Computed values

* TiNb4C4 in I4/m, (001)-oriented surface, 4.4 Å film: hybrid DFT (HSE06) (remark: doubtful) vacuum work function 3.28 eV
* Zr2CoNi in P21/m, (100) surface, 9.8 Å film: DFT (PBEsol) vacuum work function 3.72 eV
* Ta5Mo3 in C2/m, (010)-oriented surface, 8.0 Å film: DFT (r2SCAN) vacuum work function 3.83 eV
* Ta4NiP in P4/mcc, (101) surface, 7.6 Å film: r2SCAN+rVV10 vacuum work function 4.32 eV
* Ti3Nb2Ru5 in P2/m, (110)-oriented surface, 5.6 Å film: hybrid DFT (HSE06) vacuum work function 3.73 eV
* scandium monogermanide, (001) surface slab, about 10 Å thick, with Lu for the outermost Sc: DFT (PBEsol) vacuum work function 2.80 eV
* MgHfAs2 in R3m, (11-20)-oriented surface, 9.5 Å film: r2SCAN+SOC vacuum work function 4.49 eV
* ZnIn8 in I4/mmm, (100)-oriented surface, 9.9 Å film: DFT-LDA vacuum work function 4.05 eV
* GeSbTe3, 2D slab: hybrid DFT (HSE06) vacuum work function 5.10 eV
* Ta2Ru in P4/mmm, (110)-oriented surface, 9.0 Å film: AM05 vacuum work function 4.08 eV
* Hf6PtP2 in P-62m, (10-10) surface, 6.3 Å film: MS-B86bl vacuum work function 3.77 eV
* Ni7Al in I4/mmm, (100) surface, 8.7 Å film: GAM vacuum work function 4.59 eV
* La2Ir2Ni in Immm, (100)-oriented surface, 4.3 Å film: hybrid DFT (HSE06) vacuum work function 2.54 eV
* Ag4Cu in Pmmm, (110)-oriented surface, 6.8 Å film: hybrid DFT (HSE06) vacuum work function 4.41 eV
* Zr4NiCu in I422, (100)-oriented surface, 6.5 Å film: DFT-LDA vacuum work function 3.45 eV
* simple hexagonal graphite (carbon), 2D slab, 1 layer: hybrid DFT (HSE06) (remark: doubtful) vacuum work function 4.28 eV; vs experiment: C (P63/mmc): work function = 4.8 eV (film, 7 layers, Kelvin probe force microscopy in ultra-high vacuum)
* CaLa2Pd2 in P4/mbm, (101)-oriented surface, 12.7 Å film: HISS vacuum work function 2.81 eV
* Ti3TaCoAl5 in P4mm, (110)-oriented surface, 4.0 Å film: hybrid DFT (HSE06) vacuum work function 4.02 eV
* ordered MgZr0.5Ti0.5, (110) surface slab, about 8 Å thick: mBEEF vacuum work function 3.56 eV
* La6GaSn2, (10-10) surface slab, about 7 Å thick (on the ordered crystal's own axes): PBEsol+SOC vacuum work function 2.89 eV
* Mg7InSn2 in I4/mmm, (100) surface, 7.2 Å film: hybrid DFT (HSE06) vacuum work function 3.95 eV
* Co2ZrGe2 in I4/mmm, (100) surface, 5.7 Å film: HISS+SOC (remark: doubtful: the cells may be in different spin or electronic states, so their differences needn't come from the stated change) vacuum work function 4.54 eV
* AmOCl in P4/nmm, (100) surface, 9.9 Å film: PBEsol+SOC (remark: doubtful) vacuum work function 3.78 eV
* MgPd2Ga in Fm-3m, (110)-oriented surface, 4.4 Å film: DFT (PBEsol) vacuum work function 4.10 eV
* La6ZnIn in I4/mmm, (100)-oriented surface, 5.3 Å film: DFT (r2SCAN) vacuum work function 2.94 eV
* Y3Se2S2 in C2/m, (001)-oriented surface, 13.6 Å film: DFT (r2SCAN) vacuum work function 3.74 eV
* CaTi2Ga4 in I4/mmm, (100)-oriented surface, 6.8 Å film: hybrid DFT (HSE06) vacuum work function 4.50 eV
* MnPdTe2 in R3m, 2D slab, 2 layers: rVV10 (remark: doubtful) vacuum work function 4.89 eV
* GeSiCSn in Pmm2, (100) surface, 9.0 Å film: DFT (PBEsol) vacuum work function 4.66 eV
* Co2Ag3Cu in P3m1, (11-20)-oriented surface, 4.0 Å film: DFT (r2SCAN) vacuum work function 4.27 eV
* V10Mo in C2/m, (100)-oriented surface, 5.3 Å film: DFT-LDA vacuum work function 3.91 eV
* ordered Sb2S0.5Te2.5, Bi incorporated on the Te sublattice (Bi_Te) (site 3 of 3) in a sheet, 1 in 10: hybrid DFT (HSE06) (remark: doubtful: this method may have relaxed the cell to another structure than the given one) vacuum work function 4.94 eV